PBE+D3(BJ) gives NbWS4 (Cm) (+1.2% biaxial strain in the (100) plane) an electronic density of states near the Fermi level (within about 0.2 eV) of 0.436 states/eV per atom, an energy difference ΔE with respect to the unstrained lattice of 3.963 meV per atom and a mean biaxial stress (tension positive) of 3.098 GPa.
LDA gives CoCu2Al (R-3m) an electronic density of states near the Fermi level (within about 0.2 eV) of 0.768 states/eV per atom, an average electron speed at the Fermi level of 3.234 10⁵ m/s, a spin polarization around the Fermi energy of -47.60 % and a largest local spin magnetic moment μ_spin of 1.476 Bohr magnetons.
LDA+U predicts that LiCoO2 (P4/mmm) has an electronic density of states near the Fermi level (within about 0.2 eV) of 0.286 states/eV per atom, an average electron speed at the Fermi level of 3.825 10⁵ m/s, a spin polarization around the Fermi energy of -17.93 % and a largest local spin magnetic moment μ_spin of 2.825 Bohr magnetons.
LDA predicts that Al (Fm-3m) has an electronic density of states near the Fermi level (within about 0.2 eV) of 0.401 states/eV per atom and an average electron speed at the Fermi level of 15.13 10⁵ m/s.
PBEsol predicts that PdCo3Fe4 (Im-3m) (uniaxially strained by +3% along [111]) has an electronic density of states near the Fermi level (within about 0.2 eV) of 1.026 states/eV per atom, a spin polarization around the Fermi energy of -73.02 % and a largest local spin magnetic moment μ_spin of 2.685 Bohr magnetons.
PBE predicts that Bi2Pt (P31m) has an electronic density of states near the Fermi level (within about 0.2 eV) of 0.404 states/eV per atom and an energy difference ΔE with respect to the Pa-3 phase of 25.10 meV per atom.
WC gives rock-salt TaC (Fm-3m) an electronic density of states near the Fermi level (within about 0.2 eV) of 0.314 states/eV per atom and an average electron speed at the Fermi level of 9.555 10⁵ m/s.
PBEsol predicts that Zn2NiLi (Fm-3m) has an electronic density of states near the Fermi level (within about 0.2 eV) of 0.380 states/eV per atom and an average electron speed at the Fermi level of 8.179 10⁵ m/s.
LDA gives In3Ni2 (P-3m1) (+1.5% (11-20) biaxial strain, out-of-plane dimension fixed) an electronic density of states near the Fermi level (within about 0.2 eV) of 0.327 states/eV per atom and a mean biaxial stress (tension positive) of 3.902 GPa.
PBE predicts that BiMn (P6_3/mmc) has an electronic density of states near the Fermi level (within about 0.2 eV) of 0.485 states/eV per atom, an average electron speed at the Fermi level of 5.123 10⁵ m/s, a spin polarization around the Fermi energy of -7.63 % and a largest local spin magnetic moment μ_spin of 3.689 Bohr magnetons. Experimentally, it has an ordered moment of 3.9 μB (for Mn, at 5 K, by neutron diffraction, on a single crystal).
r2SCAN+rVV10 predicts that NiCoSi2 (Pmn2_1) has an electronic density of states near the Fermi level (within about 0.2 eV) of 0.292 states/eV per atom.
LDA gives Sn5C4Ge (R3m) an electronic density of states near the Fermi level (within about 0.2 eV) of 0.141 states/eV per atom.